[Boltzmann equation in r2SCAN+rVV10, with Sb's mass set to 209] Li₅SrMgBi₂Sb (R3m), temperature: 300, mass of: Sb, mass: 209.0 (remark: relaxed again to a volume 9% larger than its try's): mean lattice thermal conductivity at 300 K by the Boltzmann equation in r2SCAN, with one element's mass changed = 1.73 W/(m K), lattice thermal conductivity in its best direction at 300 K by the Boltzmann equation in r2SCAN, with one element's mass changed = 1.93 W/(m K), lattice thermal conductivity in its worst direction at 300 K by the Boltzmann equation in r2SCAN, with one element's mass changed = 1.33 W/(m K), ratio of the best direction's lattice thermal conductivity to the worst's at 300 K by the Boltzmann equation in r2SCAN, with one element's mass changed = 1.45, mean lattice thermal conductivity with one isotope of each element at 300 K by the Boltzmann equation in r2SCAN, with one element's mass changed = 1.74 W/(m K), mean width of the phonons, as a share of their frequency, at 300 K by the Boltzmann equation in r2SCAN, with one element's mass changed = 4.96 %
[r2SCAN] LiCd₃(211) slab (Pm3̄m): surface energy = 0.62 J/m²
[HSE06] BaCu2O4 (Fmmm): volume = 15.8 Å³ per atom
[r2SCAN+rVV10 with the gap of HSE06, with independent particles] BiZn₄Sb₇O₁₆ (P1): film's extinction coefficient k at 193 nm = 1.21, film's refractive index n at 193 nm = 2.01
[r2SCAN+rVV10] Sr₃SnS₄ (Pmm2): volume = 26.8 Å³ per atom
[r2SCAN] AgBi₃O₆ (P2₁/c): formation energy = -0.98 eV per atom
[Meep, on r2SCAN] Tc₃H (R3̄c): wire-grid extinction ratio at 365 nm = 43.4 dB, wire-grid transmittance at 365 nm = 67 %
[HSE06] Pr₂Fe₂O₃S₂ (I4/mmm) (remark: 4f levels left out): theoretical band gap = 3.01 eV
[r2SCAN] BaIn₄Se₇ (Pmn2₁), temperature: 300: lattice thermal conductivity along c at 300 K by the Boltzmann equation in r2SCAN = 0.40 W/(m K)
[r2SCAN] Ca₂GaAlO₅(011) slab (Ima2) (remark: may be polar): surface energy = 1.57 J/m²
[HSE06] NaAlSn₄Ge (P1): theoretical band gap = 0.86 eV
[r2SCAN] BeS (Imm2): density = 2.20 g/cm³, energy above competing phases = 84 meV/atom, cohesive energy = 4.51 eV/atom [measured: BeS (F-43m): cohesive energy = 200 kcal/mol (four-coordinate structure); BeS (ZnS type, F-43m): density = 2.36 g/cm³]
[r2SCAN] half-Heusler LiZnAs (F4̄3m): theoretical band gap = 1.22 eV [measured: band gap = 1.51 eV (300 K, optical absorption edge)]
[r2SCAN+rVV10 with independent particles and HSE06's gap] LiVS₂ (C2/m): spread of the onset of absorption between polarisations = 0.30 eV, electronic permittivity by independent particles = 8.70, absorption coefficient at 589 nm = 10.28 per μm
[r2SCAN+rVV10] InGa₂S₃ (Pnnm): bulk modulus = 33 GPa
[isotropic Eliashberg theory in r2SCAN] Ti₂NbCN₂ (P3̄m1): superconducting temperature by isotropic Eliashberg theory = 5.5 K